Calculated properties

Calculations on B1 columbium carbide with revPBE (remark: the same as without the splitting, since it is a metal in revPBE) yield a frequency of the highest optical mode at Γ with LO–TO splitting of 508 1/cm.

Calculations on Ti4O7 (P-1) with optB88-vdW yield a formation energy from the elements of -3.27 eV per atom. In experiments on it, the formation enthalpy is -3404.5 kJ/mol (single crystal, 298.15 K, 3rd law equilibria).

With HSE06+D3, we obtain for cesium mercury sulfide (Cs2Hg3S4) (Ibam) a calculated electronic band gap of 2.91 eV. Experimentally, it has a band gap of 2.81 eV (direct).

With B3LYP, we obtain for orthorhombic elemental iodine (remark: it relaxed far from the starting structure; of the electrons alone, at long wavelengths) a refractive index of 1.77 and a refractive index anisotropy (Δn) of 1.00. In the lab, I (Cmce) shows a refractive index of 3.34 (at 1800 nm).

With optB88-vdW, we obtain for Fe2Mo3O8 (P63mc) a calculated electronic band gap of 0.00 eV. In experiments on Fe2Mo3O8 (P63mc), the optical gap is 1.0 eV (taken as a direct gap, at room temperature, from a Tauc plot of absorption, on a single crystal).

With CAM-B3LYP, we obtain for lorándite TlAsS2 (r2SCAN+rVV10 optimized structure) a calculated Eg (direct) of 4.98 eV. In the lab, TlAsS2 (P21/c) shows a band gap of 1.8 eV (lorandite).

Calculations on B1 calcium monotelluride with r2SCAN yield a calculated electronic band gap of 1.93 eV. In the lab, it shows an optical gap of 4.1 eV.

Calculations on monoclinic germanium monophosphide with r²SCAN+rVV10 yield a V/N of 21.4 Å³ per atom. In experiments on GeP (C2/m), the volume is 20.75 Å³/atom (90 K, diffraction).

Calculations on Mg2Cu (Fddd) with optB86b-vdW yield a formation energy from the elements of -0.11 eV per atom. In the lab, Mg2Cu (Fddd) shows a formation enthalpy of -29.5 kJ/mol (orthorhombic, 298 K).

Calculations on cesium holmium zinc telluride (CsHoZnTe3) (Cmcm) with r²SCAN0 (remark: 4f levels left out) yield a calculated electronic band gap of 3.04 eV. Experimentally, it has a band gap of 2.12 eV (approximate value).

Calculations on bcc elemental barium with revTPSS yield a P-wave velocity of 2.12 km/s, a shear sound velocity of 1.27 km/s and a θ_Debye of 101 K. In the lab, Ba (Im-3m) shows a longitudinal speed of sound of 2080 m/s, or 2.08 km/s (295 K), a transverse speed of sound of 1160 m/s (295 K) and a Debye temperature of 110 K (compiled low-temperature limit).

Calculations on kotoite-type trimagnesium diborate with revPBE+D3 yield a calculated electronic band gap of 5.51 eV.